Task: estimate the PBE+U result for Pb3BiV3O12 (Cc).
Answer: volume 17.4 Å³/atom

Q: What does DFT (PBEsol) give for Eu9MgB20O41S2 (P6_3/m)?
A: The volume is 10.1 Å³/atom.

Task: estimate the hybrid DFT (HSE06) result for vacancy-ordered double perovskite Rb2TeBr6.
Answer: volume 37.0 Å³/atom

In experiments on BeSiN2 (Pna21), the volume is 8.36 Å³/atom (diffraction).
Q: What does rVV10 give for orthorhombic BeSiN2?
A: The volume is 8.6 Å³/atom.

As measured, BaY2ZnO5 (Pnma) has a volume of 13.81 Å³/atom (diffraction).
Q: What does B3LYP give for BaY2ZnO5 (Pnma)?
A: The volume is 14.2 Å³/atom.

When ZrCr2 (Fd-3m) is measured, the volume is 15.65 Å³/atom (diffraction).
Task: estimate the vdW-DF-cx result for α-ZrCr2.
Answer: volume 14.7 Å³/atom

Measurements on BaH2 (Pnma) find a volume of 18.54 Å³/atom (diffraction).
Q: What does AM05 give for orthorhombic BaH2?
A: The volume is 18.0 Å³/atom.

Measurements on Ni2MnSn (Fm-3m) find a volume of 13.91 Å³/atom (diffraction).
Task: estimate the BLYP result for Heusler Ni2MnSn (Fm-3m).
Answer: volume 14.6 Å³/atom

As measured, CuS (P63/mmc) has a volume of 17.04 Å³/atom (diffraction).
Task: estimate the DFT (PBE) result for hexagonal CuS.
Answer: volume 17.2 Å³/atom

When InF3 (R-3c) is measured, the volume is 15.19 Å³/atom (diffraction).
Q: What does revPBE+D3 give for InF3 (R-3c)?
A: The volume is 15.3 Å³/atom.

Experimentally, CsSmGeSe4 (P212121) has a volume of 31.04 Å³/atom (298 K, diffraction).
Q: What does r²SCAN0 give for CsSmGeSe4 (P2_12_12_1)?
A: The volume is 32.0 Å³/atom.

Task: estimate the r²SCANh result for defect chalcopyrite ZnIn2Te4.
Answer: volume 34.2 Å³/atom